Q: What does LDA give for GaAl2As2Sb [P3m1]?
A: The calculated bandgap energy is 0.00 eV.

Q: What does r2SCAN+D3(BJ) give for Al5 As6 In2 Sb1 [No. 160] (-2.25% biaxial strain in (0001), no Poisson relaxation)?
A: The strain energy per atom is 13.47 meV per atom and the average in-plane normal stress (+ tensile, − compressive) is -3.935 GPa.

Q: What does GGA-PBEsol give for lonsdaleite-type elemental tin?
A: The average volume per atom is 34.9 Å^3/atom.
In experiments on Sn (I41/amd), the volume is 27.05 Å³/atom (diffraction).

Task: estimate the GGA-PBEsol result for In2PSb [R3m] (at 3 GPa).
Answer: average volume per atom 28.3 Å^3/atom

Task: estimate the GGA-PBEsol result for Mg1 Pb3 S2 Se2 [No. 25].
Answer: lowest ω$_{opt}$(Γ) (< 0 if imaginary) 35.90 cm-1

Q: What does MS1 give for Ag1 Ga1 Mg2 O4 [No. 121]?
A: The average volume per atom is 12.7 Å^3/atom.

Task: estimate the GGA-PBEsol result for Al1 Sb1 Se1 Zn1 [No. 160].
Answer: average volume per atom 25.9 Å^3/atom

Task: estimate the EAM (force field) result for Fe2 Mo1 Ni1 [No. 123] (at p = 2.5 GPa) (remark: doubtful: it relaxed to a cell whose proportions differ from the given one's by over 8%).
Answer: lowest ω$_{opt}$(Γ) (< 0 if imaginary) 123.0 cm-1

Q: What does r2SCAN+D4 give for Be1 S3 Zn2 [No. 156] (at p = 1 GPa)?
A: The average volume per atom is 17.5 Å^3/atom.

Task: estimate the r2SCANh result for Cu2 La1 Se4 Y1 [No. 164].
Answer: calculated bandgap energy 2.56 eV

Task: estimate the B3PW91 result for As1 B1 Ga1 N1 [No. 187] (ε$_{biax}$ = +0.5% in the (0001) plane).
Answer: calculated bandgap energy 0.88 eV

Task: estimate the HSE06+D3(BJ) result for Br1 F1 I2 [No. 12] (remark: doubtful).
Answer: directionally averaged hole effective mass (harmonic mean) 1.351 m_e

Task: estimate the r2SCAN+D3(BJ)-ATM result for Cu3 Mg2 Si1 [No. 166].
Answer: calculated bandgap energy 0.00 eV

Q: What does r²SCAN give for ordered Mg$_{0.25}$Zn$_{0.75}$O [No. 215]?
A: The calculated bandgap energy is 1.83 eV.
When Mg0.25Zn0.75O (alloy, P63mc) is measured, the band gap is 3.83 eV (film, optical absorption).

Q: What does BEEF-vdW give for Rb [I4/mmm]?
A: The density of states within about 0.2 eV of the Fermi energy is 0.908 states/eV per atom, the average electron speed at the Fermi level is 7.412 10⁵ m/s and the structural energy difference ΔE relative to the bcc phase is -0.030 meV per atom.

Q: What does PBEsol+DMFT give for C2 Mo1 Si1 Ta2 [No. 107]?
A: The calculated bandgap energy is 0.00 eV.

Q: What does LDA give for ordered GeSe$_{0.5}$Te$_{0.5}$ [No. 160] (uniaxially strained by +3% along [1-100]) (remark: without LO-TO splitting)?
A: The highest-frequency Γ mode without LO–TO splitting is 208 cm-1.

Task: estimate the r²SCAN result for KNa2H3F6 [C2/m].
Answer: total (electronic + ionic) dielectric constant 5.6

Q: What does GGA-PBEsol give for Al2 Ga1 P3 [No. 71] (in the GaAl$_2$As$_3$ lattice)?
A: The density of states within about 0.2 eV of the Fermi energy is 0.509 states/eV per atom.

Q: What does GGA-PBEsol give for Zn4InGaO7 [P63/mmc] (+2.4% biaxial strain in the (0001) plane)?
A: The lowest ω$_{opt}$(Γ) (< 0 if imaginary) is 26.45 cm-1.

Q: What does optB88-vdW give for ordered Ga$_{0.25}$Al$_{0.75}$As$_{0.25}$Sb$_{0.75}$ [No. 156] (uniaxially strained by +2.4% along [0001])?
A: The strain energy per atom is 5.231 meV per atom and the uniaxial stress (tension positive) is 2.360 GPa.

Q: What does GGA-PBEsol give for Pt4ZnCuAl2 [Cmmm]?
A: The lowest ω$_{opt}$(Γ) (< 0 if imaginary) is 17.22 cm-1.

Task: estimate the optPBE-vdW result for Cu2 Hg1 Se3 Sn1 Te1 [No. 8].
Answer: alloy formation enthalpy from the I-42m parent compounds Cu$_2$HgSnTe$_4$ and Cu$_2$HgSnSe$_4$ 6.508 meV per atom

Task: estimate the PET-OMAD-S (machine-learned potential) result for MgTiIrTl [F-43m].
Answer: average volume per atom 16.8 Å^3/atom

Task: estimate the optB88-vdW result for Hf2 Se4 Te2 Zr1 [No. 156].
Answer: density of states within about 0.2 eV of the Fermi energy 0.214 states/eV per atom

Q: What does HSE06 give for In1 K5 O2 S1 [No. 123]?
A: The lowest ω$_{opt}$(Γ) (< 0 if imaginary) is -196.3 cm-1.

Task: estimate the GGA-PBEsol result for In3 Y1 [No. 139].
Answer: room-temperature resistivity 19.7 μΩ·cm
When In3 Y1 (Pm-3m) is measured, the resistivity is 8 μΩ cm (single crystal, 295 K, four-wire resistance).

Q: What does WC give for B2 CoFe [Pm-3m]?
A: The density of states within about 0.2 eV of the Fermi energy is 0.739 states/eV per atom, the average electron speed at the Fermi level is 3.922 10⁵ m/s, the spin polarisation in the vicinity of the Fermi level is -59.94 % and the maximum spin magnetic moment on a single atom is 2.758 μB.
In the lab, it shows an ordered moment of 2.9 μB (for Fe).

Q: What does HSE06 give for aluminum orthoniobate [No. 65] (uniaxially strained by -3% along [100])?
A: The average volume per atom is 10.0 Å^3/atom.

Q: What does vdW-DF-cx give for Cd4SeO3 [P-43m]?
A: The bulk modulus is 98 GPa.

Task: estimate the MACE-MPA-0 (machine-learned potential) result for Cd1 P1 Sb1 [No. 5] (under uniaxial strain of +1.5% in the [100] direction, other dimensions fixed).
Answer: lowest ω$_{opt}$(Γ) (< 0 if imaginary) 37.63 cm-1

Task: estimate the GGA-PBEsol result for BaPtAl2 [R-3m] (remark: without LO-TO splitting).
Answer: highest-frequency Γ mode without LO–TO splitting 354 cm-1